Simulation summary

Task: estimate the r2SCAN+D3(BJ) result for zinc bismuth sulfide (ZnBi$_2$S$_4$) [P$\bar{3}$m1] (remark: doubtful: the gap is so narrow that the bands may be inverted).
Answer: electron effective mass m* 0.64 m0

Q: What does PBEsol give for tantalum ruthenium silicide (TaRu$_5$Si$_4$) [P4/mmm]?
A: The volume is 12.9 Å³ per atom.

Q: What does PBEsol give for Ca$_4$Ni$_4$Si$_3$Ge [R3]?
A: The DOS near E$_F$ (about ±0.4 eV) is 0.389 states/eV per atom.

Task: estimate the PBEsol result for Zn$_2$Ge$_3$O$_8$ [C2/m].
Answer: electron effective mass m* 0.26 m0

Q: What does r2SCAN+rVV10 give for WSe2 [P-6m2] (at 1 GPa)?
A: The volume is 20.9 Å³ per atom.
In experiments on WSe2 (P63/mmc) at ambient pressure, the volume is 20.15 Å³/atom (diffraction).

Task: estimate the PBEsol result for barium iron niobium oxide (Ba$_2$FeNbO$_6$) [P4/mmm] (P4/mmm chemical order, 33% hetero-pairs).
Answer: DOS near E$_F$ (about ±0.4 eV) 0.238 states/eV per atom, spin polarization near E$_F$ -36.42 %, largest local magnetic moment (spin contribution) 3.271 μ_B and energy relative to the ordered Fm$\bar{3}$m structure 4.146 meV atom⁻¹

Q: What does HLE17 give for Hf$_2$Co$_3$Zn intermetallic [P$\bar{3}$m1]?
A: The net magnetization is 0.21 μB per atom.

Q: What does PET-OMat-S (machine-learned potential) give for iron zinc silicide (Fe$_5$Zn$_2$Si) [Cmmm] (remark: not the ground state)?
A: The Debye characteristic temperature from elastic data is 354.1 K.

Q: What does rVV10 give for Ge3H10Cl2N2O4 [P-1]?
A: The formation enthalpy is -0.06 eV/atom.

Q: What does HSE03 give for SrMg5P4 [P-3m1] (+1.5% shear strain between [11-20] and [0001])?
A: The computed bandgap energy is 1.69 eV.

Task: estimate the PBEsol result for Fe3Co4Si [I4/mmm].
Answer: net magnetization 1.71 μB per atom

Task: estimate the r²SCAN result for Bi3NbO7 [C2221] (remark: doubtful: it includes the strain energy of another functional's geometry).
Answer: formation enthalpy -1.88 eV/atom